{"formula": "MgZnSe2", "sg": "Cm", "case": "+1.6% biaxial strain in the (100) plane, other dimensions held", "xc": "GGA-PBEsol", "mean electron effective mass [electron masses]": 0.14}
{"formula": "Sr2HfSnO6", "sg": "P4/mmm", "case": "at 16 GPa", "xc": "GGA-PBE", "volume [Å³ per atom]": 12.9}
{"formula": "monoclinic TaNbO₅", "sg": "P2/m", "xc": "r²SCAN", "computed band gap [eV]": 3.12}
{"formula": "A-type Lu₂O₃", "sg": "P-3m1", "xc": "LAK", "volume [Å³ per atom]": 13.1, "measured": "Lu2O3 (I213): volume 14.02 Å³/atom (diffraction)"}
{"formula": "MnTe", "case": "two-dimensional structure", "xc": "GGA-PBEsol", "density of states within about 0.2 eV of the Fermi level [states/eV per atom]": 0.671, "spin polarisation near the Fermi level [%]": 57.23, "mean in-plane Young's modulus of the sheet [N/m]": 30.53, "largest spin moment on one atom [μB]": 1.561}
{"formula": "rhombohedral Y₂Ni₃PCl", "sg": "R3m", "case": "ε = +2% along [0001], all other strain components zero", "xc": "MACE-MPA-0 (machine-learned potential)", "remark": "doubtful: it relaxed to a cell whose proportions differ from the given one's by over 8%", "energy relative to the unstrained cell [meV/atom]": 1.361, "uniaxial stress, positive in tension [GPa]": 1.105}
{"formula": "tetragonal CaMnSi", "sg": "P4/nmm", "xc": "GGA-PBE", "remark": "doubtful: it includes the strain energy of another functional's geometry", "formation energy [eV per atom]": -0.37}
{"formula": "monoclinic Ge₄SSe₂Te", "sg": "Pm", "case": "under biaxial strain of +2% in the (001) plane, other dimensions fixed", "xc": "rev-vdW-DF2", "computed band gap [eV]": 0.74}
{"formula": "HfZr", "sg": "P-6m2", "case": "+1% biaxial strain in the (0001) plane", "xc": "GGA-PBEsol", "strain normal to the (0001) plane [%]": -0.739}
{"formula": "TaS₂", "case": "two-dimensional structure", "xc": "GGA-PBEsol", "lattice constant a [Å]": 3.330, "mean distance to the nearest neighbour [Å]": 2.461, "height between the outermost atoms [Å]": 3.071}
{"formula": "trigonal MnPtTe₂", "sg": "P-3m1", "case": "under uniaxial strain of +0.75% in the [11-20] direction", "xc": "GGA-PBE", "lattice constant a [Å]": 4.280, "lattice constant c [Å]": 5.548, "density [g/cm³]": 9.471, "mean distance to the nearest neighbour [Å]": 2.799, "shortest distance from Mn to its first shell of neighbours [Å]": 2.774, "longest distance from Mn to its first shell of neighbours [Å]": 2.826}
{"formula": "monoclinic WZr₃Si₄", "sg": "Pm", "xc": "PET-MAD-S 1.6 (machine-learned potential)", "volume [Å³ per atom]": 16.5}
{"formula": "tetragonal CaMnBi₂", "sg": "P4/nmm", "case": "sheared by +1.5% between the [110] and [001] axes", "xc": "r²SCAN", "remark": "not the ground state", "density of states within about 0.2 eV of the Fermi level [states/eV per atom]": 0.527, "spin polarisation near the Fermi level [%]": -24.77, "largest spin moment on one atom [μB]": 4.139, "measured": "unstrained CaMnBi2 (P4/nmm): ordered moment 3.68 μB (single crystal, for Mn, 50 K, single-crystal neutron diffraction)"}
{"formula": "orthorhombic SrCaAsI", "sg": "Pmm2", "xc": "rev-vdW-DF2", "remark": "without LO-TO splitting", "highest zone-center phonon frequency [cm⁻¹]": 237}
{"formula": "2H-WSe₂", "sg": "P6₃/mmc", "case": "under biaxial strain of +1% in the (0001) plane", "xc": "PBE+D3(BJ)", "volume [Å³ per atom]": 20.1, "measured": "unstrained WSe2 (P63/mmc): volume 20.15 Å³/atom (diffraction)"}
{"formula": "cadmium thiogallate (CdGa₂S₄)", "xc": "GGA-PBE", "computed band gap [eV]": 2.12, "measured": "band gap 3.44 eV (single crystal, photoelectric measurements)"}
{"formula": "monoclinic Zr₂WMoN₄", "sg": "Cm", "xc": "LDA", "density of states within about 0.2 eV of the Fermi level [states/eV per atom]": 0.320}
{"formula": "monoclinic Nb₂VN₃", "sg": "C2/m", "xc": "GGA-PBE", "volume [Å³ per atom]": 10.2}
{"formula": "Zr3Ge3N8", "sg": "R-3m", "xc": "HSE06+D3(BJ)", "computed smallest direct gap [eV]": 0.440}
{"formula": "monoclinic ordered Si₀.₅Sn₀.₅", "sg": "Cm", "case": "under biaxial strain of +2% in the (001) plane", "xc": "GGA-PBEsol", "lattice constant a [Å]": 17.06, "lattice constant b [Å]": 4.651, "lattice constant c [Å]": 8.512, "density [g/cm³]": 5.693, "mean distance to the nearest neighbour [Å]": 2.665, "shortest distance from Si to its first shell of neighbours [Å]": 2.463}
{"formula": "orthorhombic TiTaW₂Co₁₂", "sg": "Amm2", "case": "under biaxial strain of +0.75% in the (001) plane", "xc": "LDA", "computed band gap [eV]": 0.00}
{"formula": "tetragonal BaTiO₂S", "sg": "P4/mmm", "case": "pressurized to 2.5 GPa", "xc": "PBE+U", "volume [Å³ per atom]": 16.5}
{"formula": "Bi2TiAlO6", "sg": "P4/mmm", "xc": "MACE-MPA-0 (machine-learned potential)", "volume [Å³ per atom]": 11.8}
{"formula": "tetragonal BaLaMn₂Sb₄", "sg": "I4mm", "xc": "GGA-PBE", "density of states within about 0.2 eV of the Fermi level [states/eV per atom]": 0.561, "largest spin moment on one atom [μB]": 3.631}